GaAuPAs (11-20) (#160) (7.8 Å film) was studied in PBE, where its conduction band minimum below the vacuum level equals 4.60 eV.
Within LDA, wurtzite beryllium selenide (11-20) (7.3 Å film) is found to have a conduction band minimum below the vacuum level of 3.31 eV.
alpha-quartz germanium dioxide (0001) (7.7 Å film) was studied in PBE, where its conduction band minimum below the vacuum level equals 5.67 eV.
ordered PbS0.5Se0.5 (100) (#129) (4.3 Å film) was studied in PBEsol, where its conduction band minimum below the vacuum level equals 3.24 eV.
Within LDA, AlInO3 (11-20) (#160) (8.1 Å film) is found to have a conduction band minimum below the vacuum level of 5.32 eV.
Within revTPSS, a 2D sheet of platinum disulfide is found to have a conduction band minimum below the vacuum level of 4.48 eV.
Within PBE+D3, a 2D sheet of BiSbSeTe2 (#10) (1 layer) is found to have a conduction band minimum below the vacuum level of 4.34 eV.
A (110) film of CdS (about 10 Å thick) was studied in PBEsol, where its conduction band minimum below the vacuum level equals 4.40 eV.
rock-salt tin selenide (001) (#225) (9.1 Å film) was studied in HSE06, where its conduction band minimum below the vacuum level equals 3.71 eV. In experiments on SnSe (orthorhombic (GeS-type, Pnma)), the electron affinity is 4.03 eV ((100) face, photoemission plus optical absorption).
Within PBE, the (110) facet of titanium dioxide (anatase) (5.4 Å film) is found to have a conduction band minimum below the vacuum level of 4.41 eV. In experiments on TiO2 (anatase, I41/amd), the electron affinity is 4.1 eV (conduction band minimum relative to vacuum).
Within r2SCAN, calcium plumbate (010) (#55) (4.9 Å film) is found to have a conduction band minimum below the vacuum level of 2.93 eV.
The (10-11) surface of Rb2CO3 (P63/mcm) (6.1 Å film) was studied in revPBE, where its conduction band minimum below the vacuum level equals 0.87 eV.
Within PBEsol, ZnHgSSe (11-20) (#156) (4.0 Å film) is found to have a conduction band minimum below the vacuum level of 3.80 eV.
Within PBE+D3, the (110) surface of zinc-blende SnC (F-43m) (5.3 Å film, hydrogen-capped) is found to have a conduction band minimum below the vacuum level of 2.35 eV.
barium metatantalate (100) (#55) (6.1 Å film) was studied in PBE, where its conduction band minimum below the vacuum level equals 2.78 eV.
The (11-20) surface of α-GeTe (R3m) (6.3 Å film) was studied in LAK, where its conduction band minimum below the vacuum level equals 4.20 eV. As measured, GeTe (R3m) has an electron affinity of 4.2 eV (2e+20 carriers per cm³, from Al-Al2O3-GeTe junction, tunnelling).
Within AM05, the (11-20) surface of TiSi3C4 (P3m1) (6.3 Å film) is found to have a conduction band minimum below the vacuum level of 3.65 eV.
A (11-20) film of Cd2PCl (about 9 Å thick (on the ordered crystal's own axes)) was studied in r2SCAN+D3(BJ), where its conduction band minimum below the vacuum level equals 4.27 eV.
Within PBEsol+D3(BJ), a 2D sheet of ordered In0.5Ga0.5Se (#164) (4 layers) is found to have a conduction band minimum below the vacuum level of 4.78 eV.
The (100) surface of SnGe (Pmma) (10.8 Å film, hydrogen-capped) was studied in PBEsol, where its conduction band minimum below the vacuum level equals 3.96 eV.
Within LDA, the (111) surface of cubic BaF2 (Fm-3m) (10.9 Å film) is found to have a conduction band minimum below the vacuum level of 1.59 eV.
SiCO4 (110) (#20) (4.5 Å film) was studied in PBE+D3, where its conduction band minimum below the vacuum level equals 2.22 eV.
Within PBE, half-Heusler CdLiAs (110) (#216) (11.2 Å film) is found to have a conduction band minimum below the vacuum level of 3.84 eV.
A 2D sheet of SnSSe (#156) (2 layers) was studied in LAK (remark: doubtful), where its conduction band minimum below the vacuum level equals 5.43 eV.
Within PBE+D3(BJ), a 2D sheet of α-tin monoxide (3 layers) is found to have a conduction band minimum below the vacuum level of 3.83 eV. Experiment gives SnO (P4/nmm) an electron affinity of 3.8 eV (printed film about 4 nm thick, UPS).
silica (110) (#82) (12.5 Å film) was studied in PBE, where its conduction band minimum below the vacuum level equals 4.33 eV. In the lab, SiO2 (amorphous) shows an electron affinity of 0.9 eV (298 K).
Within PBE+D3, ordered In0.5Ga0.5Bi (11-20) (#156) (9.4 Å film) is found to have a conduction band minimum below the vacuum level of 3.86 eV.
Within HSE06@PBE, a 2D sheet of Si4H (with Br for the outermost H) is found to have a conduction band minimum below the vacuum level of 4.20 eV.
The (110) surface of zinc-blende GaP (F-43m) (11.7 Å film) was studied in r2SCAN, where its conduction band minimum below the vacuum level equals 4.15 eV. Measurements on it find an electron affinity of 3.74 eV ((110) face, photoemission ionisation energy less the band gap).
A 2D sheet of Ga3Te2Se (#12) (1 layer) was studied in PBE+D3(BJ), where its conduction band minimum below the vacuum level equals 3.69 eV.
Within PBE, SnHfO4 (001) (#14) (10.8 Å film) is found to have a conduction band minimum below the vacuum level of 4.46 eV.
Within r2SCAN+rVV10, a 2D sheet of hafnium diselenide is found to have a conduction band minimum below the vacuum level of 4.96 eV.